First-principles data

vdW-DF2 run on AlTlO2 (P6_3/mmc, hexagonal) finished: cell volume per atom = 14.4 A^3/atom; vs lab value: AlTlO2 (R-3m): volume 14.90 Å³/atom (diffraction)